Formula  Space group  System  Method  Remark  Result  experiment
CaLu2HfO6  P-1  -  r²SCAN  -  cell volume per atom 12.9 Å^3/atom  -
Mg2HgZn2Se5  I-4m2  -  HSE06  -  calculated band gap 1.92 eV  -
SrMnSi  P4/nmm  -  GGA-PBE  -  largest atomic magnetic moment 2.12 μ_B; spontaneous magnetization 0.00 T; magnitude of the spin polarization at the Fermi level 0.0 %; energy advantage of parallel spin alignment over the best alternative arrangement -3 meV per magnetic atom  -
CeGa2  Imma  -  GGA-PBE  -  largest atomic magnetic moment 0.78 μ_B; spontaneous magnetization 0.17 T; magnitude of the spin polarization at the Fermi level 71 %; energy advantage of parallel spin alignment over the best alternative arrangement 5 meV per magnetic atom  CeGa2 (P6/mmm): saturation moment per atom = 0.4667 μB
Ni19O21  Immm  -  r2SCAN+U  the magnetic order is undecided  largest atomic magnetic moment 1.76 μ_B; spontaneous magnetization 0.00 T; magnitude of the spin polarization at the Fermi level 72 %; energy advantage of parallel spin alignment over the best alternative arrangement -52 meV per magnetic atom  -
Fe2CrO3F3  P-3  transition: Curie  r2SCAN+U fit to orders  -  Curie–Weiss temperature Θ_CW from exchange parameters fitted to magnetic orderings -582 K  -
Mg3Be2Te5  Cmc2_1  gap: HSE06, wavelength: 589, thickness: 500  an independent-particle absorption spectrum with spin-orbit coupling (PBE, with HSE06's shift)  -  calculated optical absorption edge minus bandgap (with SOC) 0.17 eV; spread of the absorption onset energy E_onset between polarisations (with SOC) 0.02 eV; α_SOC(589 nm) 0.00 per μm; maximum theoretical photovoltaic efficiency of a 500 nm thick absorber layer including spin-orbit coupling 1.9 %; SOC-included refractive index at a wavelength of 589 nm 2.64; optical birefringence at λ = 589 nm with spin-orbit interaction 0.021  -
CeFe2Si2  I4/mmm  -  r²SCAN  -  largest atomic magnetic moment 2.70 μ_B; spontaneous magnetization 0.84 T; magnitude of the spin polarization at the Fermi level 49 %; energy advantage of parallel spin alignment over the best alternative arrangement 17 meV per magnetic atom  -
Pb(OH)2  P31m  -  r2SCAN+rVV10  -  cell volume per atom 12.4 Å^3/atom  -
Sr2HfTiO6  P2_1  -  r²SCAN  -  magnetic moment 0.00 μ_B/atom  -
Cs2Ca2BrCl5  I4/mmm  -  HSE06  -  calculated band gap 6.39 eV  -
TiCCl4F4  P-1  -  r2SCAN+rVV10  -  magnetic moment 0.00 μ_B/atom  -
YbNiBeSi2  I-4m2  -  r²SCAN  -  cell volume per atom 14.3 Å^3/atom  -
Th2SbN2  I4/mmm  -  r²SCAN  -  ρ 8.94 g/cm³; decomposition energy ΔE_d (compound minus competing phases) -28 meV per atom; atomisation energy per atom 6.55 eV atom⁻¹; density of states at the Fermi energy 0.18 per eV per atom  density = 9.17 g/cm³ ((Na0.25Bi0.75)2O2Cl type, X-ray density)
CaB3C  P4/mbm  -  r²SCAN  -  magnetic moment 0.00 μ_B/atom  -
RbAg5S3  P4/nbm  -  r2SCAN+rVV10  -  modulus of rigidity (G) 16 GPa; modulus of elasticity in tension 44 GPa  -
AlPO4-34  R-3  -  HSE06  -  calculated band gap 7.49 eV  AlPO4 (phase not stated): optical gap = 8.1 eV
BaZn(CO3)2  R-3m  -  r²SCAN  -  bulk modulus B_0 86 GPa  -
Be2(SO4)F2  C2  -  r²SCAN  -  static ε_r 4.4  -
BiCuF6  P-31c  -  r²SCAN  -  ρ 5.66 g/cm³; decomposition energy ΔE_d (compound minus competing phases) 38 meV per atom; atomisation energy per atom 3.53 eV atom⁻¹  -
Cr2Ru2C  P-3m1  no spin  r²SCAN  -  cell volume per atom 11.2 Å^3/atom  -
Ni3S2  R32  -  r²SCAN  -  ρ 6.07 g/cm³; atomisation energy per atom 4.41 eV atom⁻¹; density of states at the Fermi energy 0.404 per eV per atom  density = 5.82 g/cm³ (heazlewoodite), cohesive energy = 4.3 eV per atom
Bi2HgO6  P-31m  -  HSE06  -  enthalpy of formation -0.54 eV atom⁻¹  -
HgV2O6  C2  -  r²SCAN  -  magnetic moment 0.00 μ_B/atom  -